DFT results

| Crystal | Space group | Case | expt. | Method | V/N [Å³/atom] |
|---|---|---|---|---|---|
| Cu2GaBSe4 | I-4 | - | - | r²SCAN | 19.3 |
| Cu₃AsS₄ | #215 | +1% uniaxial strain parallel to [110] | unstrained Cu3AsS4 (Pmn21): volume 18.27 Å³/atom (diffraction) | PET-OMat-S (machine-learned potential) | 18.7 |
| GaAlSrPo₄ | #23 | - | - | TM | 34.2 |
| W₃Nb₂V | #123 | - | - | rev-vdW-DF2 | 16.1 |
| InTiHf₂C | #123 | - | - | GGA-PBEsol | 16.8 |
| InNaRb₂I₄ | #10 | ε_biax = +1.5% in the (100) plane | - | r²SCAN | 44.9 |
| MgCaO2 | R-3m | -1.6% biaxial strain in the (0001) plane | - | LDA | 10.9 |
| SrLi₄As₂ | #166 | - | - | LDA | 18.2 |
| ScAg₂BO₄ | #82 | - | - | HSE06 | 12.2 |
| GaNiTi₄C₂ | #187 | - | - | HSE12s | 12.7 |
| Cu2SnS2Se | Cmc21 | - | - | r2SCAN+rVV10 | 20.7 |
| SnPbSSe | #166 | - | - | PET-MAD-S 1.6 (machine-learned potential) | 27.1 |